DFT results

Task: estimate the r²SCAN result for CaLa2SnO6 (P21/c).
Answer: calculated minimum direct band gap 5.08 eV

Q: What does r2SCAN+rVV10 give for SrBr2·H2O (Pnma)?
A: The ΔHf is -1.79 eV atom⁻¹.
As measured, it has a formation enthalpy of -1.779 eV/atom (single crystal, 298 K).

Q: What does r²SCAN give for CdSb2O6 (P-31m)?
A: The DOS effective mass of electrons mde is 0.27 mₑ, the electron effective mass in the lightest direction is 0.26 mₑ, the m*e along the heaviest axis is 0.31 mₑ, the interband spacing to the next-higher band at the electron band edge is 4.15 eV, the hole DOS mass is 12.72 mₑ and the effective hole mass mh* along the direction of smallest mass is 1.85 mₑ.

Q: What does PBEsol, for the best-conducting or the mean polarisation give for Na20Sr6P3 (P-3) (wavelength: 633, thickness: 10)?
A: The lowest plasmon energy for the most conductive or the average polarisation is 5.03 eV.

Q: What does DFT-LDA give for ScTiPt2 (Fm-3m) (compare: mixture)?
A: The DFT-LDA atomic volume is 15.93 Å^3/atom and the formation energy in the local density approximation is -0.980 eV atom⁻¹.

Q: What does HSE give for scheelite-type sodium bismuth tungstate (I-4)?
A: The calculated bandgap is 4.15 eV.
Measurements on NaBiW2O8 (alloy, I41/a) find a band gap of 3.6 eV (10 K, optical transmission).

Task: estimate the r2SCAN+rVV10 result for Li3BN2 (lithium boron nitride) (C2/c).
Answer: static dielectric constant κ 11.8

Q: What does r2SCAN, for the best-conducting or the mean polarisation give for Li2NiGe (F-43m)?
A: The lowest plasmon energy for the most conductive or the average polarisation is 15.30 eV.